intermetallic ZrGa2Al3 [C2/c] was studied in r²SCAN, where its volume per atom equals 16.9 Å³ per atom.
Within MACE-MPA-0+D3(BJ) (machine-learned potential), In4AlAs3Sb2 [Cm] is found to have a volume per atom of 29.6 Å³ per atom.
intermetallic SrNi2Ga2 [Fddd] was studied in r²SCAN, where its volume per atom equals 18.6 Å³ per atom.
chalcopyrite AgGaSe2 was studied in PBEsol, where its volume per atom equals 24.5 Å³ per atom. As measured, AgGaSe2 (I-42d) has a volume of 24.26 Å³/atom (diffraction).
scheelite-type BaMoO4 [I4_1/a] was studied in HSE06, where its volume per atom equals 16.9 Å³ per atom. As measured, it has a volume of 16.67 Å³/atom (298 K, diffraction).
Al2 Ga1 In1 N5 Sc1 [C222_1] was studied in PBEsol (remark: doubtful: it relaxed to a cell whose proportions differ from the given one's by over 8%), where its volume per atom equals 12.3 Å³ per atom.
intermetallic HfNbMn2 [Fm-3m] was studied in PBEsol, where its volume per atom equals 14.5 Å³ per atom.
intermetallic LiCu2Ag2Zn4 [Immm] was studied in HSE06, where its volume per atom equals 14.6 Å³ per atom.
Within MACE-MPA-0 (machine-learned potential), PtIn4Ga [P4/mmm] is found to have a volume per atom of 24.0 Å³ per atom.
Within r²SCAN, intermetallic Ir3Zn2Ga [Cmmm] is found to have a volume per atom of 13.7 Å³ per atom.
Within PET-OMat-S+D3(BJ) (machine-learned potential), Hg1 S3 Se1 Te1 Zn4 [Pm] is found to have a volume per atom of 22.7 Å³ per atom.
the sodium thulium sulfide NaTmS2 [R-3m] was studied in MACE-MPA-0 (machine-learned potential), where its volume per atom equals 22.5 Å³ per atom. When it is measured, the volume is 21.88 Å³/atom (293 K, diffraction).
Within PET-MAD-S 1.6 (machine-learned potential), Au4AgGa [P2/m] is found to have a volume per atom of 17.3 Å³ per atom.
intermetallic MnFe4 [I4/mmm] was studied in PBEsol, where its volume per atom equals 10.8 Å³ per atom.
Sr2PdIn2Sn4 [I4/mmm] was studied in PBEsol, where its volume per atom equals 26.5 Å³ per atom.
Within PET-OMat-S (machine-learned potential), intermetallic Fe12AlGa3 [Imm2] is found to have a volume per atom of 12.2 Å³ per atom.